Task: estimate the HSE06 result for a (001)-oriented surface of alpha-cristobalite SiO<sub>2</sub> (P4<sub>3</sub>2<sub>1</sub>2, tetragonal) (7.0 Å thick layer).
Answer: calculated smallest direct gap 5.263 eV
As measured, bulk SiO2 (P42/mnm) has an optical gap of 8.75 eV (single crystal, 290 K, optical absorption threshold).

Q: What does PBEsol give for rhombohedral La<sub>2</sub>InGaO<sub>6</sub> (R-3, rhombohedral)?
A: The formation energy is -2.7 eV per atom.

Task: estimate the PBEsol result for Zn3CdO4 (Pm-3m).
Answer: volume 11 Å³ per atom

Q: What does PBE give for a (11-20)-oriented surface of rhombohedral CaCu<sub>2</sub>ZrSn<sub>2</sub> (R3m, rhombohedral) (9.0 Å thick layer)?
A: The work function is 3.8 eV.

Task: estimate the LDA result for In6PAs3Sb2 (Pmm2).
Answer: lattice constant a 4.358 Å, lattice constant b 4.359 Å and lattice constant c 18.33 Å

Q: What does LDA give for trigonal ZrMo<sub>2</sub>O<sub>8</sub> (P-3m1, trigonal)?
A: The calculated band gap is 3.1 eV.

Task: estimate the PBEsol result for a (100)-oriented surface of trirutile CoSb<sub>2</sub>O<sub>6</sub> (7.0 Å thick layer).
Answer: magnetic moment 0.3 μB per atom

Task: estimate the PBE result for a sheet of rhombohedral SbVC<sub>2</sub> (R3m, rhombohedral) (1-layer slab) (remark: doubtful: it includes the strain energy of another functional's geometry).
Answer: formation energy 0.7 eV per atom

Task: estimate the PBE result for Al substituting for Ge (next to 2 Si and 2 Sn) in monoclinic Sn<sub>5</sub>Ge<sub>3</sub>Si<sub>2</sub> (Cm, monoclinic) (doped with 16.7% aluminum).
Answer: density of states within about 0.4 eV of the Fermi level 0.163 states/eV per atom

Task: estimate the PBEsol result for the (100) surface of Zr5C2N3 (C2/m) (10.9 Å film).
Answer: mean distance to the nearest neighbour 2.187 Å, distance between the film's outermost nuclei 10.08 Å and shortest distance between two atoms 2.102 Å

Q: What does PBEsol give for a (11-20)-oriented surface of hexagonal LaCu<sub>2</sub> (P6/mmm, hexagonal) (10.7 Å thick layer)?
A: The surface energy is 1.3 J/m².

Task: estimate the HSE06@PBE result for a (11-20)-oriented surface of trigonal Al<sub>2</sub>AsSb (P3m1, trigonal) (8.4 Å thick layer).
Answer: ionization energy 5.4 eV

Q: What does MACE-MPA-0 (machine-learned potential) give for orthorhombic Hf<sub>3</sub>ZrN<sub>4</sub> (Pmmm, orthorhombic)?
A: The shear modulus (Hill average) is 127.7 GPa, the Young's modulus (Hill average) is 331.1 GPa and the Poisson's ratio (Hill average) is 0.297.

Task: estimate the PBE result for a (11-20)-oriented surface of rhombohedral K<sub>2</sub>HCl (R-3m, rhombohedral) (4.3 Å thick layer).
Answer: ionization energy 4.1 eV

Task: estimate the PBEsol result for MgGeTi2O6 (R3).
Answer: highest zone-centre vibration of the computed cell 695.3 cm⁻¹

Task: estimate the PBEsol result for orthorhombic AgCu<sub>2</sub>Sn (Pmm2, orthorhombic).
Answer: lattice constant a 4.406 Å, lattice constant b 5.562 Å and lattice constant c 5.025 Å

Task: estimate the LDA result for orthorhombic CrTaSe<sub>4</sub> (Pmn2<sub>1</sub>, orthorhombic).
Answer: density of states within about 0.4 eV of the Fermi level 0.438 states/eV per atom, spin polarisation near the Fermi level 15.11 % and largest spin moment on one atom 2.370 μB

Task: estimate the r2SCAN result for the neutral Hf vacancy in monoclinic HfZr<sub>3</sub>N<sub>4</sub> (C2/m, monoclinic) (vs. pure elements, 32 atoms/cell).
Answer: formation energy 2.3 eV

Task: estimate the LDA result for monoclinic Ga<sub>3</sub>AlB<sub>2</sub>AsSb<sub>5</sub> (Cm, monoclinic).
Answer: mean distance from Al to its 4 nearest neighbours 2.594 Å and mean distance from B to its 4 nearest neighbours 2.323 Å

Q: What does PBE give for orthorhombic Pt<sub>2</sub>GeSi (Pmn2<sub>1</sub>, orthorhombic)?
A: The volume is 16 Å³ per atom.

Task: estimate the HSE06@PBE result for MoO3-II (P21/m).
Answer: calculated band gap 3.4 eV
Experiment gives MoO3 (orthorhombic layered, Pnma) a band gap of 3.0 eV.

Task: estimate the PBEsol result for monoclinic HfTiO<sub>4</sub> (P2<sub>1</sub>/m, monoclinic).
Answer: calculated smallest direct gap 3.588 eV

Task: estimate the B3LYP result for a sheet of ZrSnS4 (P2/m) (1 layer).
Answer: electron affinity 5.9 eV

Q: What does PBEsol give for a (010)-oriented surface of monoclinic RbInBr<sub>4</sub> (P2<sub>1</sub>/c, monoclinic) (3.6 Å thick layer)?
A: The ionization energy is 6.3 eV.

Task: estimate the PET-OMAD-S+D3(BJ) (machine-learned potential) result for rhombohedral Al<sub>5</sub>P<sub>3</sub>As<sub>2</sub> (R3m, rhombohedral) (remark: without LO-TO splitting).
Answer: highest zone-center phonon 467 cm⁻¹

Task: estimate the PBEsol result for silver subfluoride (Ag2F) (P-3m1).
Answer: lattice constant a 2.945 Å and lattice constant c 5.745 Å
When it is measured, a = 2.989 Å (anti-CdI2 type).

Q: What does LDA give for a sheet of Zn2PBr (P3m1) (1 layer) (remark: doubtful: it includes the strain energy of another functional's geometry)?
A: The formation energy is -0.4 eV per atom.

Task: estimate the r2SCAN result for a (0001)-oriented surface of hexagonal TaSi<sub>2</sub> (11.0 Å thick layer).
Answer: density of states within about 0.2 eV of the Fermi level 0.685 states/eV per atom

Q: What does PBE give for Ge substituting for Al in wurtzite AlAs (P6<sub>3</sub>mc, hexagonal) (sublattice concentration 1/24) (remark: doubtful: it includes the strain energy of another functional's geometry)?
A: The substitution energy is 1.7 eV.

Q: What does PBE give for a (11-20) film of Ni (approximately 8 Å thick, with Co on the outermost Ni sites)?
A: The mean distance to the nearest neighbour is 2.385 Å, the height between the outermost atoms is 6.005 Å and the distance from a replaced site to the nearest atom of the rest of the film is 2.379 Å.

Task: estimate the PBEsol result for a (001)-oriented surface of C54 TiSi<sub>2</sub> (6.4 Å thick layer).
Answer: density of states within about 0.2 eV of the Fermi level 0.919 states/eV per atom

Q: What does LDA give for a (001)-oriented surface of tetragonal Ti<sub>2</sub>Ag (I4/mmm, tetragonal) (11.8 Å thick layer)?
A: The surface energy is 3.0 J/m².